compound & space group & system & experiment & method & remark & result \\
\hline
Zn2As2O7 & C2/c & - & - & a hybrid's calculation of manganese's light (HSE06 ΔSCF on r2SCAN+U's structure, scaled to measurement) & - & Mn²⁺ photoluminescence (PL) energy 1.773 eV \\
Cd$_{3}$Se$_{2}$S & Cc & - & - & DD-RSH-CAM with spin-orbit coupling & - & calculated DD-RSH-CAM direct–fundamental gap difference E$_{g}$,dir − E$_{g}$ 0.00 eV \\
TaWSe$_{4}$ & P$\bar{6}$m2 & - & - & r2SCAN+D4 & - & calculated energy band gap 0.00 eV \\
Hf$_{2}$InGa$_{2}$(110) surface & P4/mbm & - & - & r²SCAN & - & surface energy γ 1.42 J m-2 \\
RuSi$_{2}$ & Cmce & - & - & r2SCANh & - & calculated energy band gap 1.24 eV \\
Cs$_{4}$TlBi$_{3}$ & Pmm2 & - & - & r²SCAN & - & modulus of rigidity 4 GPa; E-modulus 12 GPa \\
Sc$_{5}$Ni$_{4}$Si$_{6}$ & Immm & point defect H$_{i}$ & - & r²SCAN & - & E$_{b}$ of one added H atom -0.02 eV; partial atomic volume of a single added H atom 0.7 Å³; net cell magnetic moment change ΔM for one added H atom 0.00 μ_B \\
Sr$_{3}$FeN$_{3}$(0001) surface & P6$_{3}$/m & - & - & r²SCAN & - & surface energy γ 0.73 J m-2 \\
AgBi$_{15}$Ge$_{16}$Te$_{48}$ & C2 & - & - & r2SCAN+rVV10 & the magnetic order is undecided & maximum local magnetic moment 0.13 μ_B; saturation magnetic polarisation J$_{s}$ 0.00 T; spin polarization ratio at the Fermi energy (absolute value) 10 % \\
ordered Mg$_{0.25}$Cd$_{0.75}$S(100) surface & Pmn2$_{1}$ & - & - & r2SCAN+rVV10 & - & surface energy γ 0.60 J m-2 \\
Sr$_{3}$Ir & Pnma & - & - & r2SCAN+rVV10 & - & modulus of rigidity 15 GPa; E-modulus 37 GPa \\
Pd$_{2}$B(0001) surface & P$\bar{3}$m1 & - & - & r²SCAN & - & surface energy γ 1.18 J m-2 \\
AgAlCr$_{4}$Se$_{8}$ & F$\bar{4}$3m & - & - & r²SCAN & - & density ρ 5.38 g/cm^3; decomposition energy ΔE$_{d}$ (compound minus competing phases) -15 meV per atom; cohesive energy per atom 3.72 eV per atom \\
aluminum arsenate(100) surface & I$\bar{4}$ & - & - & band alignment in G0W0 (on r2SCAN's bands) & - & quasiparticle ionisation energy (IE) from G_0W_0 12.67 eV; electron affinity χ of the lowest-energy surface from G_0W_0 4.18 eV \\
AgZr$_{15}$O$_{32}$ & P1 & - & - & r²SCAN & - & modulus of rigidity 55 GPa; E-modulus 148 GPa \\
MgHg$_{2}$CdSe$_{4}$ & I$\bar{4}$2m & point defect H$_{i}$ & - & r2SCAN+rVV10, against HSE06's band edges & - & E$_{f}$(H_i⁺, E$_{F}$ = E$_{VBM}$) 0.40 eV \\
PbGe$_{2}$I$_{6}$ & R$\bar{3}$m & - & - & r2SCAN+rVV10 & - & modulus of rigidity 9 GPa; E-modulus 24 GPa \\
Ti$_{5}$Sn$_{5}$O$_{14}$ & P1 & - & - & r2SCAN+U+rVV10 & - & volume per atom 13.6 Å³/atom \\
Bi3InTe6 & R3m & - & - & HSE06+D3 & - & calculated minimum vertical gap between the valence and conduction bands 0.76 eV; density ρ 7.92 g/cm^3; decomposition energy ΔE$_{d}$ (compound minus competing phases) 7 meV per atom \\
orthorhombic palladium diselenide & Pbca & - & density = 6.77 g/cm³ (distorted pyrite-type orthorhombic) & r2SCAN+rVV10 & - & density ρ 6.69 g/cm^3; decomposition energy ΔE$_{d}$ (compound minus competing phases) 9 meV per atom; cohesive energy per atom 3.60 eV per atom \\
LuRu & Pm-3m & (221) surface & - & r²SCAN & - & electron work function 3.78 eV \\
LuPt2Cu3 & R3m & (20-25) surface & - & r2SCAN+rVV10 & - & surface energy γ 2.04 J m-2 \\
pentasulfur hexanitride & C2/c & - & - & r2SCAN+rVV10 & - & density ρ 2.40 g/cm^3; decomposition energy ΔE$_{d}$ (compound minus competing phases) 663 meV per atom; cohesive energy per atom 3.38 eV per atom \\
zinc-blende InP & F-43m & - & volume = 25.27 Å³/atom (diffraction) & r2SCAN+rVV10 & - & volume per atom 25.5 Å³/atom \\